Task: estimate the GGA-PBEsol result for La6CdInC2 (space group P4/mmm) (+2.4% biaxial strain in the (110) plane).
Answer: computed band gap 0.0 eV

Task: estimate the GGA-PBE result for an atomically thin sheet of HfZrMoSe$_{6}$.
Answer: computed band gap 0.0 eV

Q: What does HSE06@PBE give for MgZn3O4 (space group I-42m) (-3% biaxial strain in the (100) plane)?
A: The computed band gap is 3.0 eV.
As measured, Mg0.25Zn0.75O (alloy, wurtzite, P63mc) has a band gap of 3.8 eV (film, 300 K, optical absorption).

Task: estimate the AM05 result for Ba$_{2}$MgBr$_{6}$ (space group P-3m1, #164).
Answer: computed band gap 2.7 eV

Q: What does LDA give for NiAs$_{2}$O$_{4}$ (space group P4$_{2}$/mbc, #135)?
A: The computed band gap is 0.3 eV.

Task: estimate the HSE06@PBE result for Lu$_{2}$Si$_{2}$O$_{7}$ (lutetium pyrosilicate) (space group Fd-3m, #227).
Answer: computed band gap 7.2 eV
Experiment gives Lu2Si2O7 (C2/m) an optical gap of 7.15 eV (10 K, exciton peak in synchrotron VUV luminescence excitation).

Task: estimate the RPBE result for AlB$_{5}$N$_{6}$ (space group P31m, #157).
Answer: computed band gap 5.2 eV

Task: estimate the HSE06@PBE result for Cs$_{2}$FBr (space group R-3m, #166) (lattice fixed to that of Cs$_{2}$FCl).
Answer: computed band gap 5.7 eV